Q: What does PBEsol give for the (010) monoclinic La₂S₃ surface (C2/m) (12.6 Å film)?
A: The γ_surf is 0.42 J m-2.

Task: estimate the BEEF-vdW result for the (100) orthorhombic Ba₃In₂Ge₂ surface (Immm) (11.2 Å film) (remark: doubtful: it includes the strain energy of another functional's geometry).
Answer: γ_surf 0.65 J m-2

Task: estimate the r2SCAN+rVV10 result for the (11-20) rhombohedral AuCoO₂ surface (R-3m) (10.0 Å film).
Answer: computed energy band gap 0.00 eV

Q: What does HSE06 give for the (11-20) surface of Cs2SiH6 (P-3m1) (11.5 Å film)?
A: The ionization energy is 4.33 eV.

Q: What does HSE06 give for the (11-20) trigonal LaAu₂ZnGa₂ surface (P-3m1) (8.7 Å film)?
A: The computed energy band gap is 0.00 eV.

Task: estimate the HSE06 result for tetragonal CaAl₂Se₄ (I422).
Answer: computed minimum direct energy gap 3.814 eV

Q: What does r²SCAN give for the (010) surface of Cd2HgSeTe2 (Cmc21) (3.9 Å film)?
A: The ionization energy is 5.54 eV.

Q: What does r²SCAN give for Mn substituting for Zr in Hf3Zr3IrSb2 (P31m) (1 in 9)?
A: The near-Fermi-level density of states (DOS, window half-width ≈ 0.4 eV) is 0.694 states/eV per atom, the spin polarisation in the vicinity of the Fermi level is 5.35 %, the net spin magnetisation per cell is 3.47 μ_B and the maximum site-projected spin moment is 4.246 μ_B.

Q: What does HSE06 give for the (100) tetragonal NaAlSe₂ surface (I4/mcm) (3.8 Å film)?
A: The computed minimum direct energy gap is 3.891 eV.

Q: What does PBEsol give for rhombohedral ZnInPS (R3m)?
A: The computed energy band gap is 0.71 eV.

Q: What does SevenNet-0 (machine-learned potential) give for IrSbP (P21/c)?
A: The atomic volume is 19.2 Å³ per atom.

Q: What does PBEsol give for monoclinic Ag₄Zn₂Ga₅ (C2/m)?
A: The softest optical mode frequency at q = 0 (negative if unstable) is 32.57 1/cm.

Q: What does MACE-MPA-0 (machine-learned potential) give for the point defect Nᵢ⁰ in rhombohedral Pt₂PdSi₄ (R-3m) (28-atom cell, from the pure elements) (remark: doubtful)?
A: The energy of formation is -0.08 eV.

Task: estimate the HSE06 result for orthorhombic In₆TaVO₈ (Pmm2) (remark: doubtful: the cell and its end members may not have kept one structure).
Answer: E_mix (ref. In₃VO₄ and In₃TaO₄, both Imm2) 3.480 meV per atom

Q: What does r²SCAN give for the point defect Oᵢ⁰ in rhombohedral Sr₃Al₂Hf₃O₁₂ (R3) (40-atom cell)?
A: The max. displacement of host atoms is 0.991 Å.

Task: estimate the HISS result for the (100) tetragonal EuAu₂Ge₂ surface (I4/mmm) (4.4 Å film).
Answer: magnetic moment per atom 1.50 Bohr magnetons per atom

Task: estimate the PBEsol result for the point defect Ge_Sn in orthorhombic BaAu₂AlSn (Cmme) (1 in 6).
Answer: near-Fermi-level density of states (DOS, window half-width ≈ 0.4 eV) 0.485 states/eV per atom

Q: What does r²SCAN give for the (010) surface of Ti2In (Cmcm) (14.4 Å film)?
A: The computed energy band gap is 0.00 eV.

Q: What does MACE-MPA-0 (machine-learned potential) give for tetragonal Sr₃Al₂O₆ (I4/mmm)?
A: The atomic volume is 13.2 Å³ per atom.

Task: estimate the AM05 result for O substituting for N in Hf2GeN (P63/mmc) (1 in 8).
Answer: near-Fermi-level density of states (DOS, window half-width ≈ 0.4 eV) 0.412 states/eV per atom

Task: estimate the WC result for a (001) film of AgSnMnTe₃ (about 9 Å thick (on the ordered crystal's own axes)).
Answer: near-Fermi-level density of states (DOS, window half-width ≈ 0.2 eV) 0.234 states/eV per atom, spin polarisation in the vicinity of the Fermi level 88.41 % and maximum site-projected spin moment 3.762 μ_B

Q: What does HSE06 give for the (100) tetragonal ZrCoPt₂ surface (I4/mmm) (3.9 Å film) (remark: doubtful)?
A: The spin polarisation in the vicinity of the Fermi level is -3.72 %.

Task: estimate the AM05 result for a (110) film of CoGaGe (about 10 Å thick (on the ordered crystal's own axes), with Fe for the outermost Co).
Answer: magnetic moment per atom 0.21 Bohr magnetons per atom

Q: What does SevenNet-0+D3(BJ) (machine-learned potential) give for kermesite (Sb₂OS₂) (remark: doubtful)?
A: The atomic volume is 21.3 Å³ per atom.
In the lab, it shows a volume of 21.36 Å³/atom (diffraction).